With DFT (PBE), we obtain for trigonal HfSiC₂ (#156) (+2.25% shear strain between [1-100] and [0001]) (remark: doubtful) a mean electronic relative permittivity of 11.32 and a long-wavelength refractive index (mean over directions) of 3.364.

Calculations on AgCuCl2 (P3m1) (+1.2% biaxial strain in the (0001) plane) with DFT (PBE) yield a lowest optical phonon at the zone centre (negative if imaginary) of 22.43 cm⁻¹.

Calculations on tetragonal GaAl₂P₃ (#119) with DFT (PBEsol) yield a volume of 20.6 Å³/atom.

Calculations on cristobalite-like boron phosphate (+1% uniaxial strain along [100]) with r2SCAN meta-GGA (remark: doubtful) yield a hole mass (harmonic mean over directions) of 3.658 m_e.

With DFT (PBEsol), we obtain for trigonal LaY₂TiO₆ (#156) a volume of 12.9 Å³/atom.

With MACE-MPA-0+D3(BJ) (machine-learned potential), we obtain for GaAl3As4 (Pm) a volume of 22.9 Å³/atom.

With WC, we obtain for tetragonal Ba₂RuSnO₆ (#123) a magnetic moment of 0.21 μB/atom.

Calculations on CuO (P42/mmc) (+0.75% biaxial strain in the (001) plane) with DFT (PBE) yield a calculated band gap of 0.00 eV.

Calculations on orthorhombic Pd₂Ni₅ (#71) with DFT (PBE) yield a density of states within about 0.2 eV of the Fermi level of 1.632 states/eV per atom, a spin polarisation near the Fermi level of -80.36 % and a largest spin moment on one atom of 0.794 μB.

Calculations on orthorhombic CoAgCu (#44) with DFT (PBEsol) yield a calculated band gap of 0.00 eV.

Calculations on orthorhombic CoCu (#59) (on the lattice of PtCu) with TPSS yield a density of states within about 0.2 eV of the Fermi level of 1.003 states/eV per atom, a spin polarisation near the Fermi level of -68.36 % and a largest spin moment on one atom of 1.788 μB.

Calculations on Sn2Sb2Se5 (Cm) with r2SCAN meta-GGA yield a formation energy of -0.30 eV/atom. In experiments on Sn2Sb2Se5 (phase not stated), the formation enthalpy is -338.6 kJ/mol (298 K, EMF).

With r2SCAN meta-GGA, we obtain for rhombohedral Cd₆SSe₅ (#146) a bulk modulus of 53 GPa.

Calculations on orthorhombic SnSi₃Ge₄ (#25) (-1.5% biaxial strain in the (001) plane) with GFN1-xTB (tight binding) yield an energy relative to the unstrained cell of 3.616 meV/atom and a mean in-plane stress, positive in tension of -1.572 GPa.

Calculations on trigonal Mo₂SbTe₃ (#156) (on the lattice of Bi2SbTe3) with vdW-DF-C09 yield a magnetic moment of 0.25 μB/atom.

With revPBE+D3(BJ), we obtain for rhombohedral Zn₃InAlO₆ (#160) a calculated band gap of 0.46 eV.

With BLYP, we obtain for a two-dimensional structure of ZnTeMoO₆ a calculated smallest direct gap of 3.292 eV.

With r2SCAN meta-GGA, we obtain for tetragonal PtCuAl₂ (#99) a volume of 14.3 Å³/atom.

With r2SCAN meta-GGA, we obtain for orthorhombic PbSi₄CGe₄ (#44) (+3% biaxial strain in the (001) plane) a density of states within about 0.2 eV of the Fermi level of 0.112 states/eV per atom, an energy relative to the unstrained cell of 15.77 meV/atom and a mean in-plane stress, positive in tension of 4.022 GPa.

With GLLB-SC, we obtain for monoclinic SnHfSiO₆ (#3) (+1% biaxial strain in the (001) plane) a calculated smallest direct gap of 6.508 eV.

With DFT (PBEsol), we obtain for rhombohedral Cd₅Zn₂S₇ (#160) a lattice constant a of 4.017 Å, a lattice constant c of 69.58 Å, a density of 4.699 g/cm³ and a mean distance to the nearest neighbour of 2.435 Å.

With DFT (PBEsol), we obtain for monoclinic Si₃Ge₃N₈ (#6) (+2.25% biaxial strain in the (010) plane) (remark: doubtful) an energy relative to the unstrained cell of 15.89 meV/atom.

Calculations on orthorhombic SiGe (#44) (+2% biaxial strain in the (001) plane) with DFT (PBE) yield a longest distance from Si to its first shell of neighbours of 2.483 Å and a strain normal to the (001) plane of -0.796 %.

Calculations on PbSi5C5Sn (Cm) with MACE-MPA-0 (machine-learned potential) yield a volume of 15.3 Å³/atom.

With DFT (PBE), we obtain for monoclinic In₂GaAl₃N₆ (#8) (-0.75% biaxial strain in the (001) plane) a longest distance from In to its first shell of neighbours of 2.189 Å and a strain normal to the (001) plane of 0.558 %.

With r2SCAN meta-GGA, we obtain for rhombohedral Zn₂SnSiO₆ (#146) a lattice constant a of 5.061 Å, a lattice constant c of 13.70 Å, a density of 6.122 g/cm³, a mean distance to the nearest neighbour of 1.870 Å, a shortest distance from Sn to its first shell of neighbours of 2.024 Å and a longest distance from Sn to its first shell of neighbours of 2.090 Å.

Calculations on Heusler MnCo2Si (Fm-3m) (at 2.5 GPa) with DFT (PBEsol) yield a volume of 10.6 Å³/atom. Experiment gives MnCo2Si (Fm-3m) at ambient pressure a volume of 11.09 Å³/atom (diffraction).

Calculations on rhombohedral magnesium tin nitride (#160) with r2SCAN meta-GGA yield a lowest optical phonon at the zone centre (negative if imaginary) of 127.1 cm⁻¹.

Calculations on a two-dimensional structure of TaMoSe₄ (+2% uniaxial strain in its plane, at right angles to a shortest lattice vector) with r2SCAN meta-GGA yield a density of states within about 0.2 eV of the Fermi level of 0.493 states/eV per atom, an energy relative to the unstrained cell of 3.870 meV/atom and a uniaxial stress, positive in tension of 1.934 N/m.

With DFT (PBE), we obtain for rutile titanium dioxide (#136) an energy relative to the Pnma structure of 20.94 meV/atom.

Calculations on monoclinic Pt₈GeSi₃ (#10) with DFT (PBEsol) yield a volume of 15.6 Å³/atom.

With HSEsol, we obtain for trigonal Ge₅Sn₇ (#156) (remark: doubtful: the step to a band edge, which was taken from another method's bands, may not hold here) a calculated smallest direct gap of 0.384 eV.